Simulation summary

Crystal & Symmetry & System & measured & Functional & Remark & VBM depth below vacuum [eV] \\
\hline
In3GaTe4 & I-42m & (100) surface, 12.3 Å film & - & GGA-PBE & - & 4.40 \\
GaAlSb2 & R3m & (11-20) surface, 6.5 Å film & - & HSEsol & - & 5.14 \\
(100)-oriented ferroelectric sodium nitrite surface & - & 8.9 Å thick film & - & LAK & - & 5.77 \\
(110)-oriented anatase-type stannic oxide surface & - & 7.1 Å thick film & SnO2 (rutile, P42/mnm): ionisation energy = 8.5 eV & r²SCAN & - & 7.06 \\
YTaO$_4$ (yttrium orthotantalate) & P2/c & (010) slab, 5.4 Å thick film & - & DFT-LDA & - & 7.95 \\
MoSeTe & - & sheet & - & GGA-PBE & doubtful & 5.50 \\
(11-20)-oriented AlInO$_3$ surface & R3c & 10.3 Å thick film & - & HSE06@PBE & - & 7.85 \\
(110)-oriented R-niobia surface & - & 7.3 Å thick film & Nb2O5 (phase not stated): ionisation energy = 7.79 eV & GGA-PBEsol & - & 6.83 \\
(10-10)-oriented wurtzite mercuric selenide surface & - & 15.1 Å thick film & HgSe (F-43m): ionisation energy = 5.8 eV (photoelectric threshold) & GGA-PBEsol & - & 5.25 \\
Ga2GeSiO7 & Cm & (010) surface, 4.1 Å film & - & r2SCAN+D3(BJ) & - & 6.36 \\
GeSiO4 & P-421m & (001) surface, 16.7 Å film & - & GGA-PBE & - & 6.34 \\
alpha-GeTe & R3m & (11-20) surface, 10.6 Å film & - & DFT-LDA & - & 4.98 \\
(11-20)-oriented Föppl-structure dilithium peroxide surface & - & 7.9 Å thick film & - & HSE06@PBE & - & 5.92 \\
wurtzite ZnTe & P63mc & (11-20) surface, 10.9 Å film & ZnTe (cubic): ionisation energy = 5.76 eV (298 K, photoelectric threshold) & GGA-PBEsol & - & 5.34 \\
Li$_2$GeO$_3$ (lithium metagermanate) & Cmc2$_1$ & (100) slab, 9.7 Å thick film & - & HSE06@PBE & - & 7.49 \\
(11-20)-oriented Cu$_2$AlGaO$_4$ surface & P-3m1 & 5.9 Å thick film & - & PBE+D3(BJ) & - & 5.00 \\
(11-20)-oriented ordered Si$_{0.5}$Ge$_{0.5}$ surface & P3m1 & H-passivated thin film, t = 7.9 Å & - & HSE06@PBE & - & 4.99 \\
(010)-oriented Ga$_3$PAs$_2$ surface & Imm2 & 11.8 Å thick film & - & r²SCAN & - & 5.29 \\
BN (boron nitride) & F-43m & (110) slab, 6.4 Å thick film & - & GGA-PBEsol & - & 6.57 \\
(010)-oriented orthorhombic zinc monoantimonide surface & - & 7.7 Å thick film & - & WC & - & 4.48 \\
GaB2As3 & Imm2 & (100) surface, 3.6 Å film & - & GGA-PBE & - & 5.26 \\
cristobalite-like GeSe2 & I-42d & (110) surface, 8.2 Å film & - & optB86b-vdW & - & 6.13 \\
(11-20)-oriented GaBP$_2$ surface & R3m & 7.0 Å thick film & - & r²SCAN & - & 5.59 \\
ZrNCl (zirconium chloronitride) & - & free-standing 2D crystal & - & PBE+D2 & - & 6.64 \\
WMoS$_3$Se & Cm & free-standing 2D crystal, 2-layer-thick film & - & GGA-PBE & doubtful & 5.65 \\
TlI (thallous iodide) & - & free-standing 2D crystal & - & r²SCAN & - & 5.59 \\
(100)-oriented In$_3$PAsSb surface & Imm2 & 11.1 Å thick film & - & GGA-PBEsol & - & 4.60 \\
SnS$_2$ (tin(IV) sulfide) & - & neutral S monovacancy in a sheet, cell size N$_{atoms}$ = 36 & - & GGA-PBEsol & - & 5.82 \\
zinc-blende GaBi & F-43m & (110) surface, 4.5 Å film & - & vdW-DF-cx & - & 4.24 \\
2H-tungsten telluride & - & free-standing 2D crystal, 4-layer-thick film & - & rev-vdW-DF2 & - & 4.88 \\
HfZrTi2O8 & I-4m2 & (100) surface, 3.4 Å film & - & GGA-PBE & - & 7.01 \\
(11-20)-oriented CuPt-ordered InP$_{0.5}$As$_{0.5}$ surface & - & 4.2 Å thick film & - & GGA-PBE & - & 5.16 \\